DFT results

zinc blende SiGe, at a pressure of 1.5 GPa; TASK; computed band gap 1.08 eV [measured: Si0.5Ge0.5 (alloy, amorphous): optical gap = 1.43 eV (film, hydrogenated a-Si,Ge:H, about 50 at.% Ge, magnetron sputtered, Tauc plot)]
Na₂B₂ZrO₆ (R3̄m, rhombohedral); PBEsol; static dielectric constant 16.8
InGaAl₂O₆ (R3̄, rhombohedral); PET-OMAD-S (machine-learned potential); shear modulus (Hill average) 88.59 GPa; Young's modulus (Hill average) 226.2 GPa; elastic constant C11 362.7 GPa; elastic constant C12 125.5 GPa; elastic constant C13 76.36 GPa; elastic constant C33 265.4 GPa
Cu7Co (Fm-3m); HISS (remark: not the ground state); computed band gap 0.00 eV
lanthanum fluoride selenide (LaSeF) (P6₃mc, hexagonal); SCAN; hole mass (harmonic mean over directions) 2.024 m_e
3R-molybdenum diselenide; CHGNet 0.3.0+D3(BJ) (machine-learned potential); volume 19.8 Å³/atom
LaFeSi₃ (I4mm, tetragonal); PET-OMat-S (machine-learned potential); formation energy -0.58 eV/atom
In₄AlP₅ (R3m, rhombohedral); HISS; computed band gap 2.26 eV [measured: Al0.2In0.8P (P63mc): band gap = 1.8 eV (nanostructure, 300 K, broad cathodoluminescence peak assigned to the shell)]
Ba₂P (Fm3̄m, cubic); rSCAN; volume 38.2 Å³/atom
orthorhombic lanthanum indate (Pnma, orthorhombic), -0.75% uniaxial deformation along [100]; r2SCAN; lattice constant a 5.905 Å; lattice constant b 8.272 Å; lattice constant c 5.750 Å; density 7.135 g/cm³; mean distance to the nearest neighbour 2.208 Å; shortest distance from O to its first shell of neighbours 2.159 Å [measured: LaInO3 (Pnma): a = 5.94, b = 8.216, c = 5.723 Å (295 K, diffraction, on the paper's own axes)]
MgCd2SeSTe (Cm), +3% biaxial strain in the (001) plane; vdW-DF2; energy relative to the unstrained cell 8.090 meV/atom; mean in-plane stress, positive in tension 1.411 GPa
TiTaAl₂ (P2/m, monoclinic); HSE06; lowest optical phonon at the zone centre (negative if imaginary) 108.5 cm⁻¹
PtPd2Al (P4/mmm); r2SCAN+SOC; density of states within about 0.2 eV of the Fermi level 0.731 states/eV per atom; mean Fermi velocity 3.654 10⁵ m/s
K2ZnO2 (I4/mmm); HSE06; formation energy -1.31 eV/atom
Cs₂PdS₂ (Immm, orthorhombic); WC; hole mass (harmonic mean over directions) 1.088 m_e
TaSi₄C₅ (Cm, monoclinic); LDA; density of states within about 0.2 eV of the Fermi level 0.239 states/eV per atom